Computed values

Within DFT (r2SCAN), the (021) surface of Sc3ZrO (space group Cm) is found to have a surface energy of 1.48 J/m^2.
Cr5B4 (space group P4/m) was studied in DFT (r2SCAN), where its formation enthalpy equals -0.14 eV per atom.
the (110) Ag2Co(SO4)F3 surface (space group P1) (another cut) was studied in DFT (r2SCAN) (remark: may be polar), where its surface energy equals 0.29 J/m^2.
CdCl2-type NiCl2 (double counting: following, kelvin: 600) was studied in PBEsol+DMFT at 600 K, paramagnetic, where its paramagnetic DFT+DMFT gap equals 4.7 eV, its DMFT long-time local moment along one axis in the paramagnetic state, maximum over sites equals 1.90 Bohr magnetons and its largest equal-time local moment along one axis in DMFT equals 1.90 Bohr magnetons. In the lab, NiCl2 (R-3m) shows a band gap of 4.7 eV (single crystal, 100 K, photoconductivity).
Sc2HfN (space group C2/m) was studied in DFT (r2SCAN), where its volume equals 17.4 Å³ per atom.
LiMnRh4Al6 (space group P-3m1) was studied in DFT (r2SCAN), where its B0 equals 157 GPa.
Within r2SCAN+rVV10, LaRuF7 (space group Pna21) is found to have a formation enthalpy of -3.10 eV per atom.
Cu3Au-type VPt3 was studied in DFT-LDA, where its B0 equals 294 GPa.